Simulation summary

In2BiP [I-42d]
functional: r2SCAN+rVV10
magnetization M: 0.00 μB per atom

CsAg2Cl3 [Immm]
functional: r2SCAN+rVV10
compression modulus: 31 GPa

Mg2FeH6 [Fm-3m]
functional: DFT-r2SCAN
V/N: 7.1 Å3/atom
experiment: volume = 7.38 Å³/atom (diffraction)

Ti3NbC [C2/m]
functional: DFT-r2SCAN
density: 5.53 g/cc
formation energy with respect to competing phases: 98 meV per atom
cohesive energy (E_coh): 5.97 eV atom⁻¹
density of states at the Fermi level: 0.82 per eV per atom